Calculations on Gd2Zn2Cu [C2/m] with DFT-PBEsol (remark: without LO-TO splitting) yield a maximum zone-center phonon frequency (no LO-TO splitting) of 203 1/cm.

Calculations on C1 O2 [Pa3̄, no. 205] (4 GPa) with r2SCAN+D3(BJ) (remark: without LO-TO splitting) yield a maximum zone-center phonon frequency (no LO-TO splitting) of 2415 1/cm. Experimentally, C1 O2 (alpha-C1 O2 (cubic), Pa-3) has a highest zone-centre phonon of 2344 cm⁻¹ (film, 65 K, infrared transmission spectroscopy).

Calculations on Ag1 Au2 Sn1 [R3m, no. 160] with SevenNet-0 (machine-learned potential) (remark: without LO-TO splitting) yield a maximum zone-center phonon frequency (no LO-TO splitting) of 136 1/cm.

With PET-OMAD-S+D3(BJ) (machine-learned potential), we obtain for Mg2Zn3Se3Te2 [Cm] (remark: without LO-TO splitting) a maximum zone-center phonon frequency (no LO-TO splitting) of 315 1/cm.

With rVV10, we obtain for Cu2 Hf1 Te3 [P2₁/m, no. 11] (remark: without LO-TO splitting) a maximum zone-center phonon frequency (no LO-TO splitting) of 196 1/cm.

With DFT-r2SCAN, we obtain for Ag1 Au3 Ge1 [C2/c, no. 15] (remark: without LO-TO splitting) a maximum zone-center phonon frequency (no LO-TO splitting) of 147 1/cm.

With DFT-r2SCAN, we obtain for Hg3 Se1 Te2 [I4̄m2, no. 119] (remark: without LO-TO splitting) a maximum zone-center phonon frequency (no LO-TO splitting) of 148 1/cm.

With MACE-MPA-0 (machine-learned potential), we obtain for Cr1 Mo2 N4 Nb1 [P3m1, no. 156] (remark: without LO-TO splitting) a maximum zone-center phonon frequency (no LO-TO splitting) of 579 1/cm.

Calculations on CaSn2S3 [P-3m1] with DFT-PBEsol (remark: without LO-TO splitting) yield a maximum zone-center phonon frequency (no LO-TO splitting) of 255 1/cm.

With GAM, we obtain for Mg1 Pb5 Se2 Te4 [P3m1, no. 156] (remark: without LO-TO splitting) a maximum zone-center phonon frequency (no LO-TO splitting) of 187 1/cm.

With DFT-PBEsol, we obtain for Mo1 Ti1 V2 [Fm3̄m, no. 225] (remark: without LO-TO splitting) a maximum zone-center phonon frequency (no LO-TO splitting) of 260 1/cm.

Calculations on TaCr8 [I4/mmm] with PET-OMat-S (machine-learned potential) (remark: without LO-TO splitting) yield a maximum zone-center phonon frequency (no LO-TO splitting) of 360 1/cm.

Calculations on ordered Ge₀.₁₂₅Si₀.₈₇₅ [I4̄2m, no. 121] with DFT-r2SCAN (remark: without LO-TO splitting) yield a maximum zone-center phonon frequency (no LO-TO splitting) of 510 1/cm.

Calculations on ScTaO4 [Cmmm] (+2% uniaxial strain along [010]) with DFT-PBEsol (remark: without LO-TO splitting) yield a maximum zone-center phonon frequency (no LO-TO splitting) of 805 1/cm.

With PET-OMAD-S (machine-learned potential), we obtain for Al3 Ga1 S4 Te2 [Cm, no. 8] (remark: without LO-TO splitting) a maximum zone-center phonon frequency (no LO-TO splitting) of 478 1/cm.

Calculations on GdMnRuSi2 [I-4m2] with PET-OMat-S (machine-learned potential) (remark: without LO-TO splitting) yield a maximum zone-center phonon frequency (no LO-TO splitting) of 384 1/cm.